Simulation summary

r²SCAN+rVV10 gives Tl<sub>2</sub>BaNbBr<sub>8</sub> (P2/m) an energy offset ΔE to the next same-spin valence band of 0.69 eV.
r2SCAN gives SrPt<sub>2</sub>Al (Pnma) a DOS at E<sub>F</sub> of 0.31 per eV per atom.
r²SCAN+rVV10 gives C6H8AuN3 (C2/m, No. 12) a CBM effective mass of 0.41 mₑ.
r2SCAN gives NbPt<sub>14</sub>Zn (P4/mmm) an unscreened plasma energy of the conduction electrons of 4.52 eV, a lowest of the three principal unscreened plasma energies of 3.94 eV, a localized surface plasmon resonance quality factor −ε<sub>1</sub>/ε<sub>2</sub> at 633 nm of 0.54, a solar absorptivity of the opaque material of 27 %, a daylight transmission at 10 nm thickness of 13 % and a width of the photon-energy range with hyperbolic dispersion of 0.00 eV.
r²SCAN+rVV10 predicts that Tl<sub>2</sub>YInBr<sub>6</sub> (R3) has a theoretical spin-orbit-corrected direct band-gap energy of 2.73 eV.
r²SCAN+U shifted to the HSE06 gap gives GdY<sub>3</sub>Fe<sub>4</sub>O<sub>12</sub> (Pm) a long-wavelength limit of the optical refractive index n<sub>∞</sub> of 2.19, a high-frequency relative permittivity of 4.78, a real refractive index (589 nm) of 2.27, a birefringence Δn at long wavelengths of 0.045, a birefringence Δn at 589 nm of 0.053 and an Abbe number V<sub>d</sub> of 19.
r2SCAN predicts that Zr<sub>4</sub>Ru<sub>7</sub>Ge<sub>6</sub> (Im-3m) has a Zr 4d PDOS at E<sub>F</sub> (states/eV/Zr atom) of 0.15, a Ru 4d PDOS at E<sub>F</sub> (states/eV/Ru atom) of 0.32, a Ge 4s PDOS at E<sub>F</sub> (states/eV/Ge atom) of 0.001 and a Ge 4p PDOS at E<sub>F</sub> (states/eV/Ge atom) of 0.15.
r2SCAN predicts that Ta4MoFe (P4/mmm) has a highest spin moment in any atom-centred sphere of 1.64 Bohr magnetons.
r2SCAN predicts that Cu<sub>2</sub>Cr<sub>3</sub>GeS<sub>8</sub> (R-3m) has a plasma energy ħω_p of 1.45 eV, a v<sub>F</sub>,rms of 1.98 ×10⁵ m/s, an interconnect figure of merit ρλ of 49.0 ×10⁻¹⁶ Ω m², a minimum plasma frequency of 0.82 eV, a maximum plasma frequency of 1.68 eV and a product of resistivity and electron mean free path along the most favourable axis of 36.2 ×10⁻¹⁶ Ω m².
r2SCAN predicts that MoNi<sub>9</sub>Ga<sub>2</sub> (P4/mmm) has an abs(C<sub>Q</sub>) for Ga of 2.48 MHz and a highest pure quadrupole resonance frequency of gallium of 1.24 MHz.
r2SCAN gives Ba<sub>5</sub>Ga<sub>3</sub> (I4/mcm) a density ρ of 4.58 g/cm^3.
HSE06 gives LiSrPuO<sub>5</sub> (C2/c) a theoretical E<sub>gap</sub> of 3.15 eV.
r2SCAN predicts that K4Nb8SiO18(PO4)4 (P-4m2) has a distance between the nearest phosphorus and oxygen atoms of 1.52 Å, a distance between the nearest silicon and oxygen atoms of 1.64 Å, a distance between the nearest niobium and oxygen atoms of 1.87 Å and a distance between the nearest potassium and oxygen atoms of 2.63 Å.
r2SCAN gives NpIr<sub>2</sub>Si<sub>2</sub> (P4/nmm) a ΔE<sub>f</sub> of -1.03 eV atom⁻¹.
Measurements on CeIr3 (R-3m) find a band gap of 0 eV (a metal, no gap). r2SCAN predicts that CeIr3 (R-3m) has a theoretical energy gap including spin-orbit interaction of 0.00 eV.
r²SCAN+rVV10 predicts that Tl<sub>2</sub>HgZrCl<sub>6</sub> (R3) has an average QTAIM atomic volume of Tl of 31.3 Å^3, an average QTAIM atomic volume of Hg of 46.9 Å^3, an average QTAIM atomic volume of Zr of 11.6 Å^3 and an average QTAIM atomic volume of Cl of 31.8 Å^3.